HfO2 in No. 29, N-on-O substitution (3-fold site), 12.5% N substitution by HSE06@PBE → computed largest energy gap near the Fermi level 2.588 eV, computed E_gap (HOMO-LUMO) 2.197 eV, total spin magnetic moment of the cell 1 Bohr magnetons, largest local spin magnetic moment μ_spin 0.268 Bohr magnetons; vs observed: undoped HfO2 (phase not stated): band gap = 5.5 eV (approximate)
Al2GaN3 in No. 156 by HSE06 → computed largest energy gap near the Fermi level 4.276 eV, computed E_gap (HOMO-LUMO) 4.276 eV; vs observed: Al2GaN3 (alloy, P63mc): band gap = 4.87 eV (film, optical transmittance and reflectance)
SiO2 in No. 182 by rVV10 → computed largest energy gap near the Fermi level 5.075 eV, computed E_gap (HOMO-LUMO) 5.075 eV; vs observed: SiO2 (quartz, P3121): band gap = 9.0 eV (approximate)
ordered W0.5Mo0.5S1.5Se0.5 in No. 156, Fe-on-Mo substitution, substitution level 1/4 by PBE0 → computed largest energy gap near the Fermi level 0.724 eV, computed E_gap (HOMO-LUMO) 0.724 eV, total spin magnetic moment of the cell 2 Bohr magnetons, largest local spin magnetic moment μ_spin 2.988 Bohr magnetons
ordered Hf1.5Ti1.5N2O3 in No. 8 by r2SCANh → computed largest energy gap near the Fermi level 3.046 eV, computed E_gap (HOMO-LUMO) 3.046 eV
ordered Sn0.75Si0.25O2 in No. 65 by PBE0@PBE → computed largest energy gap near the Fermi level 3.585 eV, computed E_gap (HOMO-LUMO) 3.585 eV
ordered Ge0.25Si0.75O2 in No. 10 by BLYP → computed largest energy gap near the Fermi level 3.628 eV, computed E_gap (HOMO-LUMO) 3.628 eV
wurtzite ZnO, Mg-on-Zn substitution, substitution level 1/18 by HSE06@PBE → computed largest energy gap near the Fermi level 2.702 eV, computed E_gap (HOMO-LUMO) 2.702 eV; vs observed: undoped ZnO (P63mc): band gap = 3.2 eV (300 K)
SnGeSiN4 in Cc by RPBE+D3 → computed largest energy gap near the Fermi level 1.643 eV, computed E_gap (HOMO-LUMO) 1.643 eV
cubic BaZrO3 in Pm-3m by PBE0 → computed largest energy gap near the Fermi level 5.409 eV, computed E_gap (HOMO-LUMO) 5.409 eV; vs observed: band gap = 5.0 eV (perovskite, powder, optical spectroscopy)
PbSO3 in P21/m by PBE0@PBE → computed largest energy gap near the Fermi level 5.096 eV, computed E_gap (HOMO-LUMO) 5.096 eV
Al2S3 in No. 9 by HSE06@PBE → computed largest energy gap near the Fermi level 3.976 eV, computed E_gap (HOMO-LUMO) 3.976 eV; vs observed: Al2S3 (wurtzite): band gap = 4.1 eV (298 K)
WMo3S6Se2 in Cm, neutral S vacancy (site 2 of 6), 24-atom cell by SCAN → computed largest energy gap near the Fermi level 0.350 eV, computed E_gap (HOMO-LUMO) 0.350 eV
wurtzite MgTe, neutral Mg monovacancy, 36-atom supercell by HSE06 → computed largest energy gap near the Fermi level 2.490 eV, computed E_gap (HOMO-LUMO) 0.108 eV, largest local spin magnetic moment μ_spin 0.298 Bohr magnetons; vs observed: undoped MgTe (β, wurtzite, P63mc): band gap = 3.49 eV (direct)
Ga2SeS in P-6m2, P substituting for S, 12.5% P by LDA (remark: doubtful: the moment doesn't fit the electron count, so bands are partly filled on this k-mesh) → computed largest energy gap near the Fermi level 0.782 eV, computed E_gap (HOMO-LUMO) 0.000 eV
ordered Zr0.75Ti0.25O2 in No. 121, neutral native Ti interstitial, 24-atom supercell by HSEsol → computed largest energy gap near the Fermi level 2.884 eV, computed E_gap (HOMO-LUMO) 0.972 eV
alpha-quartz GeO2 in No. 154 by HSE06@PBE → computed largest energy gap near the Fermi level 5.312 eV, computed E_gap (HOMO-LUMO) 5.312 eV; vs observed: band gap = 6.6 eV (hexagonal, quartz type)
Al2BAs3 in P3m1, Si substituting for As (next to 1 B), 1 in 12 by mBJ → computed largest energy gap near the Fermi level 0.499 eV, computed E_gap (HOMO-LUMO) 0.000 eV
TaLaBa2O6 in No. 6, neutral O monovacancy (site 1 of 5), 30-atom supercell by PBEsol → computed largest energy gap near the Fermi level 1.303 eV, computed E_gap (HOMO-LUMO) 1.303 eV
ordered W0.5Mo0.5STe in No. 156 by HSE06@PBE → computed largest energy gap near the Fermi level 0.936 eV, computed E_gap (HOMO-LUMO) 0.936 eV
AlInCdO4 in No. 8, -1.6% biaxial strain in the (11-20) plane, indexed on the ordered cell by HSE06 → computed largest energy gap near the Fermi level 2.683 eV, computed E_gap (HOMO-LUMO) 2.683 eV
ZnSnBr6, Al substituting for Sn in a sheet, 1 in 4 by HSEsol → computed largest energy gap near the Fermi level 2.569 eV, computed E_gap (HOMO-LUMO) 0.350 eV, total spin magnetic moment of the cell 1 Bohr magnetons, largest local spin magnetic moment μ_spin 0.108 Bohr magnetons
NiWO4 in P2/c by LDA (remark: not the ground state; doubtful) → computed largest energy gap near the Fermi level 0.405 eV; vs observed: band gap = 2.97 eV (wolframite)
ordered Ge0.5Si0.5O2 in No. 4 by PBEsol → computed largest energy gap near the Fermi level 3.947 eV, computed E_gap (HOMO-LUMO) 3.947 eV